Simulation summary

1. In₃GaP₄ (P4̄m2), on the lattice of In3GaAs4: HISS theoretical energy band gap 1.21 eV; vs experiment: In0.75Ga0.25P (P63mc): band gap 1.6 eV (nanostructure, 10 K, photoluminescence assigned to band-to-band emission)
2. hafnium tetrachloride (HfCl₄) (I4₁/amd): GGA-PBEsol low-frequency dielectric constant 14.8
3. CsCaTlF₄ (I4mm): GW (G0W0 from PBEsol) theoretical minimum vertical band gap 6.870 eV
4. In₂Ga₂S₂TeSe (Pm): WC theoretical energy band gap 0.97 eV
5. BaRhCoP₂ (I4̄m2): HSE min. optical phonon freq. at Γ (imag. as negative) 92.94 cm^-1
6. Zn₂Si (Fm3̄m): PET-MAD-S 1.6 (machine-learned potential) ΔHf 0.14 eV atom⁻¹
7. Ta₄Pd (I4/mmm): HSE12s theoretical energy band gap 0.00 eV
8. nitrosyl fluoride (NOF) (P2₁2₁2₁): PET-OMat-S+D3(BJ) (machine-learned potential) volume per atom 15.7 Å3/atom
9. B₂PAs (Pmc2₁), +2.4% biaxial strain in the (001) plane: MN12-SX theoretical minimum vertical band gap 1.580 eV
10. MgZn2O3 (I-4m2), at 10 GPa: r²SCAN volume per atom 11.1 Å3/atom
11. Ag2AuTeSe3Br (Cm): HSE theoretical energy band gap 1.24 eV
12. Ti3Sn (Cmcm): MACE-MPA-0 (machine-learned potential) ΔHf -0.31 eV atom⁻¹
13. GaAl₅N₅P (R3): HSE theoretical energy band gap 3.33 eV
14. Hf2Ta3MoC6 (P-3m1): LDA (remark: doubtful: it includes the strain energy of another functional's geometry) ΔHf -0.68 eV atom⁻¹
15. scandium vanadate (ScVO₄) (P2/c), at 3 GPa: RS-DDH theoretical minimum vertical band gap 3.639 eV; vs experiment: ScVO4 (I41/amd) at ambient pressure: optical gap 3.49 eV (77 K, lowest band of the luminescence excitation spectrum)
16. YAu₂In₂ (I4/mmm): LDA (VWN) DOS within ~0.2 eV of EF 0.481 states/eV per atom
17. CdIn2GeAs4 (I-42m): LDA ΔHf -0.13 eV atom⁻¹
18. ScAsSe₃ (P2₁/m): GGA-PBEsol mean interatomic distance between arsenic and its 6 nearest neighbouring atoms 2.711 Å
19. Nb3Ru4Cu (I4/mmm), -1.2% biaxial strain in the (001) plane: SevenNet-l3i5 (machine-learned potential) volume per atom 15.3 Å3/atom
20. Hf₂TiS₆ (P3̄m1): rVV10 volume per atom 21.7 Å3/atom
21. InGaAl₂N₄ (P4̄2m), +1.6% biaxial strain in the (110) plane: r²SCAN strain-induced change in total energy 7.072 meV/atom, half-trace of the in-plane stress tensor (compression negative) 6.103 GPa
22. trigonal barium disilicide: rMS-RPBEl DOS within ~0.2 eV of EF 0.271 states/eV per atom, ⟨vF⟩ 5.627 10⁵ m/s
23. ScGaN₂ (R3̄m), at 5 GPa: MVS theoretical minimum vertical band gap 3.457 eV
24. CaPd2PGe (I4mm): LDA (remark: doubtful: it includes the strain energy of another functional's geometry) ΔHf -0.85 eV atom⁻¹
25. BaSrZn₂SiGe (P3m1): r²SCAN theoretical energy band gap 0.00 eV
26. trigonal lithium niobate: GGA-PBEsol low-frequency dielectric constant 38.6; vs experiment: static permittivity 28 (single crystal, 298 K, component along modulating field)
27. In₂SnTe (I4̄2d): r²SCAN mass per unit volume 5.401 g/cm^3, mean NN distance 2.838 Å, cell length a 6.609 Å, length of lattice vector c 13.40 Å, average nearest-neighbor distance at the 4-coordinate Te site 2.956 Å
28. platinum tetrafluoride (PtF₄) (Fdd2): GGA-PBEsol min. optical phonon freq. at Γ (imag. as negative) 53.24 cm^-1, direction-averaged optical dielectric constant 4.310, directionally averaged long-wavelength refractive index 2.076
29. MgWPd₆ (P4/mmm): optB86b-vdW DOS within ~0.2 eV of EF 0.390 states/eV per atom
30. SnGeSi₆ (P4̄2m), +1.2% biaxial strain in the (001) plane: GGA-PBEsol volume per atom 22.2 Å3/atom
31. Zr₄AuCu (Cmmm): optPBE-vdW ΔHf -0.29 eV atom⁻¹
32. Sc₂SbSe (P6̄m2): GGA-PBEsol elastic stiffness coefficient c13 61.40 GPa, elastic stiffness coefficient c33 146.9 GPa, elastic stiffness coefficient c44 67.61 GPa, unscreened plasma energy averaged over polarisation directions 3.221 eV, in-plane Drude plasma frequency 3.353 eV, free-carrier plasma energy in the c direction 2.937 eV